Computed values

GFN1-xTB (tight binding) run on CaF2-type NiSi2, +6.75% shear strain between [110] and [001] (remark: without LO-TO splitting) finished: highest zone-center phonon = 226 cm-1
HSE06 hybrid DFT run on PSc3Te2 in I4/mmm, on the lattice of In3PTe2 finished: density of states within about 0.2 eV of the Fermi level = 0.431 states/eV per atom
r2SCAN meta-GGA run on Ba2GaHg3 in Pmm2 finished: formation energy = -0.5 eV/atom
GFN1-xTB (tight binding) run on Br2Cl2Cu2Hg in C2 finished: bulk modulus = 15 GPa
r2SCAN meta-GGA run on CsI6LaTl2 in R3 finished: lowest optical phonon at the zone centre (negative if imaginary) = 20.56 cm⁻¹
DFT (PBEsol) run on AlAu2CaGa in I-4m2 finished: elastic constant C33 = 132.2 GPa, elastic constant C44 = 30.58 GPa, Drude plasma energy (mean over directions) = 6.327 eV, Drude plasma energy (in the basal plane) = 6.654 eV, Drude plasma energy (along c) = 5.615 eV, resistivity times mean free path, ρλ (mean over directions) = 10.11 10⁻¹⁶ Ω m²
DFT-LDA run on Al2InNP2 in P3m1, at 8 GPa (remark: doubtful: the gap is so narrow that the bands may be crossed or inverted) finished: computed smallest direct gap = 0.112 eV
DFT (PBEsol) run on F4Pd in Fdd2 finished: volume = 13 Å³/atom [experimental value: volume 12.57 Å³/atom (diffraction)]